Computed values

Formula & Symmetry & Case & Theory & Remark & Result & experiment \\
\hline
ZrZnGa & No. 216 & - & vdW-DF-cx & - & lowest optical phonon at the zone centre (negative if imaginary) 183.4 cm⁻¹ & - \\
NbW2S4Te2 & No. 8 & at 4.5 GPa & HSE06+D3(BJ) & - & density of states within about 0.2 eV of the Fermi level 0.337 states/eV per atom & - \\
delafossite silver indium oxide & - & -3% uniaxial strain along [11-20], other dimensions held & DSH & - & calculated smallest direct gap 3.342 eV & unstrained AgInO2 (3-layer polytype, R-3m): smallest direct gap = 3.0 eV (powder, diffuse reflectance) \\
HfSnTe3S & No. 2 & - & HSE06+D3(BJ) & doubtful: it includes the strain energy of another functional's geometry & energy of mixing from HfSnS4 and HfSnTe4 in the C2/m structure 16.35 meV/atom & - \\
Sc2RhZn & P4/mmm & - & PBEsol & - & formation energy -0.68 eV/atom & - \\
CuPS3 & No. 136 & +3.6% uniaxial strain along [001] & TASK & - & calculated smallest direct gap 1.714 eV & unstrained CuPS3 (P42/mnm): band gap = 2.2 eV (298 K, UV-vis diffuse reflectance) \\
Nb & Fddd & - & GFN1-xTB (tight binding) & doubtful: it relaxed to a cell whose proportions differ from the given one's by over 8% & lowest optical phonon at the zone centre (negative if imaginary) 57.24 cm⁻¹ & - \\
MoGaAs & P4/nmm & - & LDA & - & calculated band gap 0.00 eV & - \\